ordered GeS0.25Se0.375Te0.375 (Pm), substitutional Bi impurity at the Ge site (Bi_{Ge}) (site 4 of 8), 6.25% Bi | rVV10 | lattice constant a: 9.109 Å | lattice constant b: 4.021 Å | lattice constant c: 11.66 Å | mean distance from the doped site to its 3 nearest neighbours: 2.993 Å | change in volume per atom: 0.847 %
YSc2InN4 (I-4m2) | DFT-PBEsol | lattice constant a: 4.628 Å | lattice constant c: 9.241 Å
K6Cl5Br (P2/m), rubidium dopant on a potassium site (site 4 of 4), on 1 of 12 sublattice sites | DFT-PBE | lattice constant a: 7.921 Å | lattice constant b: 4.569 Å | lattice constant c: 11.20 Å | mean distance from the doped site to its 6 nearest neighbours: 3.305 Å | change in volume per atom: 1.262 %
rhombohedral perovskite cesium germanium trichloride | DFT-r2SCAN | lattice constant a: 7.672 Å | lattice constant c: 9.452 Å | density: 3.225 g/cm³ | mean distance to the nearest neighbour: 2.669 Å | shortest distance between two atoms: 2.375 Å [lab value: CsGeCl3 (hexagonal): density = 3.15 g/cm³ (298 K)]
NbMoSe4 (P-6m2), substitutional Cr impurity at the Mo site (Cr_{Mo}), 1 in 4 | rev-vdW-DF2 (remark: doubtful) | lattice constant a: 3.367 Å | lattice constant c: 12.86 Å | mean distance from the doped site to its 6 nearest neighbours: 2.479 Å | change in volume per atom: -0.970 %
ordered Al0.5In0.5 (P4/mmm), substitutional Zn impurity at the In site (Zn_{In}), 1 in 16 | DFT-r2SCAN (remark: doubtful: the k-mesh, or the interpolation on it, may be too coarse) | lattice constant a: 3.066 Å | lattice constant c: 4.429 Å | change in volume per atom: -2.178 %
2H-aluminum phosphide, substitutional Sn impurity at the Al site (Sn_{Al}), 5.56% Sn | DFT (LDA) | lattice constant a: 3.862 Å | lattice constant c: 6.297 Å | mean distance from the doped site to its 4 nearest neighbours: 2.526 Å | change in volume per atom: 1.222 %
TlBi2 (P6/mmm), substitutional Cd impurity at the Tl site (Cd_{Tl}), 1 in 12 | DFT-PBE | lattice constant a: 5.724 Å | lattice constant c: 3.409 Å | mean distance from the doped site to its 14 nearest neighbours: 3.647 Å | change in volume per atom: -0.743 %
MoPH (P-6m2) | DFT-PBE | lattice constant a: 3.037 Å | lattice constant c: 8.470 Å | density: 6.279 g/cm³ | mean distance to the nearest neighbour: 2.121 Å | shortest distance between two atoms: 1.750 Å
ordered Ge0.75Si0.25 (P63mc), substitutional Al impurity at the Ge site (Al_{Ge}) (next to 1 Ge and 3 Si), under -1.6% of biaxial strain in the (0001) plane, 1 in 24 | DFT-PBEsol | lattice constant a: 3.903 Å | lattice constant c: 13.14 Å | mean distance from the doped site to its 4 nearest neighbours: 2.413 Å | change in volume per atom: 0.605 %
ordered Cd0.5Hg0.5S0.5Se0.5 (P3m1), substitutional Te impurity at the Se site (Te_{Se}), 1 in 9 | DFT-PBEsol | lattice constant a: 4.245 Å | lattice constant c: 6.961 Å | mean distance from the doped site to its 4 nearest neighbours: 2.779 Å | change in volume per atom: 1.133 %
Ba4Se3S5 (P1), Sb substituting for S (site 4 of 5), 1 in 15 | DFT-r2SCAN | lattice constant a: 4.845 Å | lattice constant b: 9.319 Å | lattice constant c: 9.695 Å | mean distance from the doped site to its nearest neighbour: 2.542 Å | change in volume per atom: 1.354 %
Co3Pt2Ni3 (P4mm), substitutional Zn impurity at the Co site (Zn_{Co}) (next to 4 Co, 4 Ni and 4 Pt), 16.7% Zn | DFT-r2SCAN | lattice constant a: 3.641 Å | lattice constant c: 7.327 Å | mean distance from the doped site to its 12 nearest neighbours: 2.619 Å | change in volume per atom: 1.200 %
MgCuSn (F-43m) | DFT-PBEsol | lattice constant a: 6.155 Å [lab value: a = 6.22 Å]
Na3AgIn2 (Fd-3m), substitutional Au impurity at the Ag site (Au_{Ag}), 1 in 4 | DFT-r2SCAN | lattice constant a: 13.61 Å | mean distance from the doped site to its 6 nearest neighbours: 2.920 Å | change in volume per atom: -0.601 %
SnCuPF (P4/mmm) | DFT-PBE | lattice constant a: 3.974 Å | lattice constant c: 4.527 Å
ordered Ge2.5Si0.5C (R3m) | DFT-PBEsol | lattice constant a: 3.585 Å | lattice constant c: 36.08 Å
ZrGe3Si2N8 (R-3m), substitutional Se impurity at the N site (Se_{N}) (next to 1 Si), 1 in 16 | DFT-PBEsol | lattice constant a: 6.027 Å | lattice constant c: 14.44 Å | mean distance from the doped site to its nearest neighbour: 2.209 Å | change in volume per atom: 6.402 %
GaSe, Zn substituting for Ga in a sheet, 1 in 18 | DFT-PBEsol | lattice constant a: 3.774 Å | height between the outermost atoms: 4.837 Å | mean distance from the doped site to its 4 nearest neighbours: 2.435 Å | change in area per atom: 0.898 %
germanium selenide, nanosheet | DFT-PBEsol | lattice constant a: 3.946 Å | lattice constant b: 4.071 Å | mean distance to the nearest neighbour: 2.505 Å | height between the outermost atoms: 2.633 Å | mean distance from Ge to its 5 nearest neighbours: 2.776 Å
ordered In0.5Ga0.5N (P3m1), under +2.4% of biaxial strain in the (0001) plane (on the ordered crystal's own axes) | DFT-PBEsol | lattice constant a: 3.435 Å | lattice constant c: 10.84 Å
delta′-Ti2N (I41/amd) | DFT-PBE | lattice constant a: 4.151 Å | lattice constant c: 8.876 Å | density: 4.766 g/cm³ | mean distance to the nearest neighbour: 2.054 Å | shortest distance between two atoms: 2.054 Å [lab value: a = 4.144, c = 8.787 Å (δ'); Ti2N (P42/mnm): density = 4.913 g/cm³ (X-ray density)]
ordered Ta0.5Nb0.5C (P-6m2), substitutional P impurity at the C site (P_{C}) (next to 3 Nb and 2 Ta), 1 in 16 | DFT-PBE | lattice constant a: 3.743 Å | lattice constant c: 4.471 Å | mean distance from the doped site to its 5 nearest neighbours: 2.355 Å | change in volume per atom: 2.744 %
WZ aluminum arsenide, substitutional Zn impurity at the Al site (Zn_{Al}), 5.56% Zn | DFT (LDA) | lattice constant a: 3.971 Å | lattice constant c: 6.566 Å | mean distance from the doped site to its 4 nearest neighbours: 2.417 Å | change in volume per atom: -0.286 %
ordered MoSe1.25S0.75 (Cm), substitutional P impurity at the Se site (P_{Se}) (site 2 of 5), 10% P | r²SCAN+D3(BJ) | lattice constant a: 25.74 Å | lattice constant b: 3.256 Å | lattice constant c: 5.635 Å | mean distance from the doped site to its 3 nearest neighbours: 2.395 Å | change in volume per atom: -1.543 %
nickel monoaluminide (R-3m), substitutional Pt impurity at the Ni site (Pt_{Ni}), under +1.6% of biaxial strain in the (0001) plane ({111} on the underlying cubic axes), 1 in 16 | DFT-PBE | lattice constant a: 2.775 Å | lattice constant c: 11.69 Å | mean distance from the doped site to its 12 nearest neighbours: 2.692 Å | change in volume per atom: 0.678 %
WMo3S5Se3 (Pm), Re substituting for Mo (next to 5 S and 1 Se), 1 in 6 | r²SCAN+D3(BJ) | lattice constant a: 5.573 Å | lattice constant b: 3.226 Å | lattice constant c: 12.62 Å | mean distance from the doped site to its 6 nearest neighbours: 2.408 Å | change in volume per atom: -0.075 %
ordered In0.5Ga0.5As (Cm), substitutional Ge impurity at the Ga site (Ge_{Ga}) (site 2 of 2), 12.5% Ge | DFT-PBEsol | lattice constant a: 13.80 Å | lattice constant b: 4.176 Å | lattice constant c: 7.236 Å | mean distance from the doped site to its 4 nearest neighbours: 2.511 Å | change in volume per atom: 0.915 %
CuBiOTe (P4/nmm) | DFT-PBE | lattice constant a: 4.060 Å | lattice constant c: 9.728 Å [lab value: a = 4.041, c = 9.524 Å]
NbMoS4 (Cm) | r²SCAN+D3(BJ) | lattice constant a: 12.16 Å | lattice constant b: 3.262 Å | lattice constant c: 5.656 Å | β of the conventional cell: 98.95 °
Mg2Zn4S3Te3 (P3m1), substitutional Sb impurity at the S site (Sb_{S}) (site 2 of 3), 1 in 9 | DFT-PBEsol | lattice constant a: 4.137 Å | lattice constant c: 20.43 Å | mean distance from the doped site to its 4 nearest neighbours: 2.664 Å | change in volume per atom: 1.984 %
CoNiB2 (Pmc21) | DFT-PBE | lattice constant a: 2.985 Å | lattice constant b: 3.913 Å | lattice constant c: 5.434 Å | density: 7.286 g/cm³ | mean distance to the nearest neighbour: 1.950 Å | shortest distance between two atoms: 1.798 Å